Computed values

Task: estimate the MACE-MPA-0 (machine-learned potential) result for orthorhombic PdAg5Sn2 (space group Pmm2).
Answer: Hill shear modulus 19.60 GPa, Hill-averaged Young's modulus 53.89 GPa, Poisson's ratio (Hill) 0.375, speed of sound (longitudinal, polycrystalline) 3.178 km s⁻¹, S-wave velocity of the polycrystalline material 1.421 km s⁻¹ and Debye characteristic temperature from elastic data 179.2 K

Q: What does Stillinger-Weber (force field) give for CdZn2Se3 (space group P3m1)?
A: The Hill shear modulus is 29.73 GPa, the Hill-averaged Young's modulus is 76.92 GPa, the elastic stiffness coefficient c11 is 114.4 GPa, the elastic stiffness coefficient c12 is 45.24 GPa, the elastic stiffness coefficient c13 is 36.57 GPa and the elastic stiffness coefficient c33 is 96.55 GPa.

Q: What does PET-MAD-S 1.6+D3(BJ) (machine-learned potential) give for rhombohedral Hf3Si3N8 (space group R3)?
A: The Hill shear modulus is 85.30 GPa, the Hill-averaged Young's modulus is 217.1 GPa, the elastic stiffness coefficient c11 is 260.1 GPa, the elastic stiffness coefficient c12 is 93.25 GPa, the elastic stiffness coefficient c13 is 89.18 GPa and the elastic stiffness coefficient c33 is 390.0 GPa.

Q: What does PBEsol give for rhombohedral NaScF4 (sodium scandium tetrafluoride) (space group R-3m)?
A: The Hill shear modulus is 33.58 GPa, the Hill-averaged Young's modulus is 86.06 GPa, the elastic stiffness coefficient c11 is 130.0 GPa, the elastic stiffness coefficient c12 is 62.48 GPa and the elastic stiffness coefficient c13 is 35.73 GPa.

Q: What does MACE-MPA-0 (machine-learned potential) give for zinc-blende NiO (space group F-43m)?
A: The Hill shear modulus is 38.33 GPa, the Hill-averaged Young's modulus is 105.9 GPa, the elastic stiffness coefficient c11 is 184.9 GPa, the elastic stiffness coefficient c12 is 132.1 GPa and the elastic stiffness coefficient c44 is 49.21 GPa.
Experiment gives NiO (Fm-3m) a shear modulus of 90.8 GPa (at 298 K, from the elastic constants) and a Young's modulus of 231.9 GPa (single crystal, 298 K).

Task: estimate the PET-OMat-S (machine-learned potential) result for MnFePt6 (space group Fm-3m).
Answer: Hill shear modulus 76.26 GPa, Hill-averaged Young's modulus 203.5 GPa, elastic stiffness coefficient c11 271.4 GPa, elastic stiffness coefficient c12 170.6 GPa, elastic stiffness coefficient c44 100.7 GPa and Poisson's ratio (Hill) 0.334

Task: estimate the PBEsol result for hexagonal Li3As (lithium arsenide) (space group P63/mmc) (using the Li3Sb cell parameters).
Answer: Hill shear modulus 16.88 GPa, Hill-averaged Young's modulus 36.93 GPa, elastic stiffness coefficient c11 39.47 GPa, elastic stiffness coefficient c12 8.56 GPa and elastic stiffness coefficient c13 -2.75 GPa

Task: estimate the GFN1-xTB (tight binding) result for monoclinic SiGe (space group Cm).
Answer: Hill shear modulus 39.49 GPa and Hill-averaged Young's modulus 101.2 GPa

Task: estimate the vdW-DF-cx result for rhombohedral GaS (gallium(II) sulfide) (space group R-3m).
Answer: Hill shear modulus 22.21 GPa, Hill-averaged Young's modulus 54.73 GPa, elastic stiffness coefficient c11 103.0 GPa, elastic stiffness coefficient c12 28.17 GPa and elastic stiffness coefficient c13 10.59 GPa

Task: estimate the PET-OMAD-S (machine-learned potential) result for cubic Mo6GaP (space group Pm-3).
Answer: Hill shear modulus 127.2 GPa, Hill-averaged Young's modulus 325.7 GPa, elastic stiffness coefficient c11 472.8 GPa, elastic stiffness coefficient c12 133.7 GPa, elastic stiffness coefficient c44 104.9 GPa and Poisson's ratio (Hill) 0.280

Q: What does PBE give for wurtzite ZnTe (space group P63mc)?
A: The Hill shear modulus is 22.11 GPa, the Hill-averaged Young's modulus is 57.78 GPa, the elastic stiffness coefficient c11 is 81.31 GPa, the elastic stiffness coefficient c12 is 36.86 GPa and the elastic stiffness coefficient c13 is 29.97 GPa.
Experiment gives ZnTe (F-43m) a shear modulus of 23.5 GPa and a Young's modulus of 61.1 GPa.

Task: estimate the SevenNet-0 (machine-learned potential) result for trigonal S (sulfur) (space group P3221) (remark: doubtful: it relaxed to a cell whose proportions differ from the given one's by over 8%).
Answer: Hill shear modulus 1.65 GPa, Hill-averaged Young's modulus 4.34 GPa, elastic stiffness coefficient c11 4.01 GPa, elastic stiffness coefficient c12 1.95 GPa, elastic stiffness coefficient c13 0.86 GPa and elastic stiffness coefficient c33 29.77 GPa
Experimentally, S (Fddd) has a Young's modulus of 19.4 GPa. Experimentally, S (orthorhombic, Fddd) has a shear modulus of 5.3 GPa (single crystal, 298 K, isotropic aggregate value).

Task: estimate the PET-OMat-S (machine-learned potential) result for cubic LaPtSb (space group F-43m).
Answer: Hill shear modulus 30.79 GPa, Hill-averaged Young's modulus 82.55 GPa, elastic stiffness coefficient c11 149.4 GPa, elastic stiffness coefficient c12 54.78 GPa, elastic stiffness coefficient c44 22.94 GPa and Poisson's ratio (Hill) 0.341

Task: estimate the PBE result for CSi3 (space group P-4m2).
Answer: Hill shear modulus 74.81 GPa, Hill-averaged Young's modulus 186.3 GPa, elastic stiffness coefficient c11 177.1 GPa, elastic stiffness coefficient c12 90.34 GPa, elastic stiffness coefficient c13 83.62 GPa and elastic stiffness coefficient c33 235.5 GPa

Task: estimate the LDA result for wurtzite InAs (space group P63mc) (remark: doubtful).
Answer: Hill shear modulus 25.58 GPa, Hill-averaged Young's modulus 67.18 GPa, elastic stiffness coefficient c11 95.96 GPa, elastic stiffness coefficient c12 48.90 GPa, elastic stiffness coefficient c13 33.65 GPa and elastic stiffness coefficient c33 115.5 GPa
Measurements on InAs (F-43m) find a shear modulus of 28 GPa and a Young's modulus of 74 GPa.

Task: estimate the PBEsol result for orthorhombic BaPbHf2O6 (space group Pmm2).
Answer: Hill shear modulus 85.13 GPa, Hill-averaged Young's modulus 217.1 GPa, Poisson's ratio (Hill) 0.275, speed of sound (longitudinal, polycrystalline) 5.418 km s⁻¹ and S-wave velocity of the polycrystalline material 3.017 km s⁻¹